hexagonal BaTh2Au3Si3 (P-6m2) by DFT (PBE) -> formation enthalpy -0.74 eV/atom
trigonal LiYTe2(0001) surface (P-3m1) by r2SCAN+rVV10 -> ionisation energy 3.75 eV
hexagonal K3YSi2O7 (P63/mmc) by PBEsol ΔSCF, scaled to measurement -> estimated E_abs (Ce³⁺, lowest 4f→5d) 3.53 eV
tetragonal Rh3P2 (P-4m2) by DFT (r2SCAN) -> density 8.87 g/cc, E_hull (compound itself excluded from the hull) 67 meV/atom, cohesive energy per atom 5.38 eV/atom, N(E_F) 0.44 per eV per atom
rhombohedral Y2Rh3Ge (R-3m) by r2SCAN+rVV10 -> magnetization M 0.00 μB per atom
HO–Si(NH)–O–Si–H dimers at +1.5% strain by Quantum ESPRESSO (PBE, equivalent core) -> core-level shift (CLS) of O 1s 0.35 eV, 2p core-level shift (CLS) of the left silicon atom 1.92 eV, Si 2p chemical shift for the right-hand atom 1.22 eV
orthorhombic LaAg2 (Imma) by r2SCAN+rVV10 -> density 8.24 g/cc, cohesive energy per atom 3.81 eV/atom, N(E_F) 0.79 per eV per atom
monoclinic FeCoP4 (P21/c) by DFT (r2SCAN) -> density 5.15 g/cc, E_hull (compound itself excluded from the hull) 26 meV/atom, cohesive energy per atom 4.29 eV/atom, N(E_F) 0.06 per eV per atom
silicon doped with 7×10¹³ cm⁻³ of boron at a strain of +0.42% by VASP (PBEsol) (remark: the next with an even envelope) -> energy gap to the next level 26.1 meV
4H-SiC with aluminum and tin doping concentrations of 10^17.2 and 10^20 cm^-3, respectively, grown at 1200 °C, an anion share of 1 and a hydrogen pressure of 10^−1 bar by VASP (PBEsol with hybrid band edges) (remark: hydrogen from H2 or its compound with the anion, whichever gives it the lower chemical potential) -> log10 of the hole concentration in cm⁻³ 15.42, acceptor transition level relative to the VBM 0.354 eV, decimal logarithm of the compensation charge density in cm⁻³ 12.67, supersaturation Δμ 1.63 eV
WSe2 (dopant: As, doping density: 10^17.5/cm³, growth: 1100 °C at anion share 0.12) by our DFT code (r2SCAN) -> log10 of the hole concentration in cm⁻³ 17.32, acceptor transition level relative to the VBM 0.0903 eV, log10 of the solid solubility limit in atoms/cm³ 20.21, supersaturation Δμ -0.993 eV
Au/Pd(100) grown at 340 K with a flux of 0.2 ML s⁻¹ by PBE hop and exchange barriers with kinetic Monte Carlo -> share of atoms swapped into the seed layer 0.0 %
Ra2Ca2Bi2O (I4/mmm), (001) surface by band alignment in G0W0 (on r2SCAN's bands) -> E_vac − E_VBM at the G0W0 level 3.34 eV, E_vac − E_CBM (G_0W_0) 2.05 eV
orthorhombic Er3Cu4Sn4 (Immm) by DFT (r2SCAN) (remark: 4f moments left out) -> magnetization M 0.00 μB per atom
triclinic GdIBrCl (P-1) by r2SCAN+rVV10 -> density 4.48 g/cc, E_hull (compound itself excluded from the hull) 36 meV/atom, cohesive energy per atom 4.23 eV/atom
orthorhombic CuOCl (Pmmn) by HSE06+D3 -> atomic volume 14.9 Å³/atom
strained W–4Os (glide component −1%, normal component +1%) by PBE in a virtual crystal -> shear modulus 155 GPa, C′ 162 GPa, Peierls stress σ_P 0.899 GPa
monoclinic ZrSe3 (P21/m) by r2SCAN+D4 -> sliding energy barrier 2.05 meV/Å^2, energy barrier for interlayer sliding at the more resistant gap if two exist 2.05 meV/Å^2
tetragonal Co4Zn3Ge3 (I4/mmm) by DFT (r2SCAN) -> formation enthalpy -0.01 eV/atom
tetragonal HfCr2Ga4 (I4/mmm) by DFT (r2SCAN) -> magnetization M 0.00 μB per atom
trigonal K3TmV2O8 (P-3m1) by DFT (r2SCAN) (remark: 4f moments left out) -> magnetization M 0.00 μB per atom
monoclinic Ga2AlAsSe3 (Cm) by r2SCAN+rVV10 -> magnetization M 0.00 μB per atom
Al10Ga26N36 doped with zinc by VASP (PBE+U) -> decimal logarithm of the coefficient of hole capture -5.04 cm³/s, coefficient of radiative electron capture 0.636 10⁻¹³ cm³/s
cubic K2CaF4 (Fd-3m) by r2SCAN+rVV10 -> magnetization M 0.00 μB per atom